Simulation summary

When 2H-WSe2 (P63/mmc) (at 2 GPa) is calculated with LDA (remark: without LO-TO splitting), the ω_max(Γ) is 310 cm-1. Experimentally, WSe2 (P63/mmc) at ambient pressure has a highest zone-centre phonon of 310 cm⁻¹ (resonant Raman scattering).

When scheelite-type AgReO4 is calculated with PBE (remark: doubtful), the hole eff. mass (directional harmonic avg.) is 3.424 m₀.

When GeSb (No. 225) ((001) in-plane biaxial strain of +3%, no out-of-plane cell relaxation) is calculated with r2SCAN (remark: doubtful), the electronic DOS g(E_F) is 0.502 states/eV per atom.

We ran PBEsol on Sc2InAl3Cd3O12 (No. 8) and found that its E_f is -2.42 eV per atom.

When GaP (F-43m) (on the lattice of GaAs) is calculated with LAK, the calculated lowest direct bandgap is 1.438 eV. Measurements on unstrained GaP (zincblende, F-43m) find a smallest direct gap of 2.78 eV (300 K).

We ran r2SCAN+rVV10 on SnBiBr (No. 156) and found that its cell volume per atom is 29.9 Å^3/atom.

When La2Ga2P2SbAs (No. 25) is calculated with PBE, the cell volume per atom is 31.0 Å^3/atom.

When Co2PtPd (Cmmm) is calculated with EAM (force field), the modulus of rigidity (Hill average) is 66.37 GPa, the VRH Young's modulus is 181.2 GPa, the Poisson's ratio from the Hill-averaged bulk and shear moduli is 0.365, the polycrystalline P-wave velocity is 4.815 km s⁻¹, the aggregate shear-wave velocity V_S is 2.222 km s⁻¹ and the θ_D from elastic constants is 317.3 K.

When In4TeSe2S (No. 42) is calculated with PBE, the E_f is -0.42 eV per atom.

When Li2LaIn (No. 225) is calculated with r2SCAN, the average DOS within approximately ±0.2 eV of the Fermi level is 0.247 states/eV per atom and the mean Fermi velocity ⟨v_F⟩ is 3.932 10⁵ m/s.

When CoFe (No. 65) is calculated with MEAM (force field), the cell volume per atom is 11.4 Å^3/atom. Experimentally, CoFe (Pm-3m) has a volume of 11.66 Å³/atom (diffraction).

We ran PBE on L12 NbZn3 (remark: without LO-TO splitting) and found that its ω_max(Γ) is 235 cm-1.